Calculated properties

[DFT-PBE] orthorhombic WSSe [Imm2, No. 44], two-dimensional (2D) nanosheet, 1L: E_vac − E_VBM = 5.33 eV
[HSE06@PBE] rutile MgF2(001) surface [P42/mnm, No. 136], t_film = 4.6 Å: calculated band gap Eg = 7.76 eV; vs experimental value: bulk MgF2 (P42/mnm): band gap = 12.4 eV (reflectance)
[MACE-MPA-0 (machine-learned potential)] tetragonal Sr4NbSnTi2O12 [I4/mmm, No. 139]: GH = 92.90 GPa, Young's modulus E in the Hill approximation = 233.6 GPa, maximum phonon frequency at Γ (simulation cell) = 771.9 cm^-1
[vdW-DF-C09] tetragonal Sr2ZrTiO6(100) surface [I4/m, No. 87], t_film = 11.4 Å: CBM depth below vacuum = 3.01 eV
[DFT-PBEsol] cubic MnTe2(001) surface [Pa-3, No. 205], t_film = 12.6 Å: surface energy per unit area = 0.62 J/m^2
[SevenNet-0 (machine-learned potential)] perovskite BaZrS3 [Pnma]: E_form = -1.82 eV per atom
[MACE-MPA-0 (machine-learned potential)] rhombohedral InGaZnO4(11-20) surface [R3m, No. 160], t_film = 8.2 Å: surface energy per unit area = 1.01 J/m^2
[DFT-r2SCAN] rock-salt NaCl [Fm-3m], (110) surface, 4.0 Å film: E_vac − E_VBM = 6.89 eV; vs experimental value: NaCl (Fm-3m): ionisation energy = 9 eV
[PBE+D3] rhombohedral Al4P3As(11-20) surface [R3m, No. 160], t_film = 9.8 Å: calculated smallest valence-to-conduction band gap at the same k-point = 1.163 eV
[DFT (LDA)] tetragonal Fe3MnPtNi(110) surface [P4mm, No. 99], t_film = 5.4 Å: workfunction = 4.71 eV
[PBE+D4] trigonal GaAlNAs [P3m1, No. 156], neutral Al on the Ga site, 36-atom host supercell (remark: doubtful): density of states N(E) averaged over approximately EF ± 0.4 eV = 0.122 states/eV per atom
[PET-OMAD-S+D3(BJ) (machine-learned potential)] cubic AlN(110) surface [F-43m, No. 216], t_film = 7.8 Å: surface energy per unit area = 2.85 J/m^2
[DFT-PBEsol] monoclinic Pb2Sn4Se3Te3 [P2/m, No. 10], neutral Se on the Pb site (next to 4 Se and 2 Te), 24-atom host supercell: mean radial displacement of the defect's first coordination shell (positive outward) = -0.008 Å, largest displacement magnitude among host-lattice atoms = 0.346 Å
[DFT-r2SCAN] CoNiSi2, slab model of the (110) surface, thickness ≈ 9 Å, indexed as {110} in the underlying tetragonal cell, Fe substituted for the outermost Co: magnetization M = 0.33 μB per atom
[DFT-PBE] Ag, slab model of the (0001) surface, thickness of about 7 Å, with substitution of the outermost Ag by Cu: nearest-neighbor distance averaged over all atoms = 2.693 Å, out-of-plane distance between the outermost atoms = 4.208 Å, minimum distance d_min from a substitution site to any atom in the rest of the slab = 2.693 Å
[PBEsol+D3] InGaAlN3 [P21], (100) surface, 9.8 Å film: calculated smallest valence-to-conduction band gap at the same k-point = 1.378 eV
[HSE06@PBE] rhombohedral Mg2SnGeO6 [R3, No. 146], neutral Sn on the Ge site, 40-atom host supercell: calculated largest Eg near the Fermi energy = 4.894 eV, calculated ε(lowest unoccupied) − ε(highest occupied) = 4.894 eV
[RPBE] 4H-Ge(0001) surface, hydrogen-terminated film, 13.4 Å thick (remark: doubtful: it includes the strain energy of another functional's geometry): excess energy per unit surface area vs. the bulk and free H2 molecules = 0.230 J/m^2
[HSE06@PBE] trigonal CdZnTe2(11-20) surface [P3m1, No. 156], t_film = 9.0 Å: calculated smallest valence-to-conduction band gap at the same k-point = 2.407 eV
[DFT-r2SCAN] hexagonal Na3Sb [P63/mmc], (10-10) surface, 4.6 Å film (remark: doubtful: it includes the strain energy of another functional's geometry): surface energy per unit area = 0.50 J/m^2
[DFT-r2SCAN] rhombohedral TiHfCN [R3m, No. 160], S incorporated on the C sublattice, 1 in every 7 substituted: density of states N(E) averaged over approximately EF ± 0.4 eV = 0.284 states/eV per atom
[MACE-MPA-0 (machine-learned potential)] TiSnSe [P3m1], (11-20) surface, 6.7 Å film: surface energy per unit area = 0.47 J/m^2
[DFT-PBEsol] wurtzite SiC, neutral Si vacancy, C-rich limit, 48-atom supercell (remark: doubtful: it includes the strain energy of another functional's geometry): defect formation energy = 7.83 eV
[vdW-DF-cx] trigonal In4Se3S [P3m1, No. 156], neutral In vacancy (site 2 of 4), supercell size: 32 atoms, reference: pure elements (remark: doubtful: it includes the strain energy of another functional's geometry): defect formation energy = 2.29 eV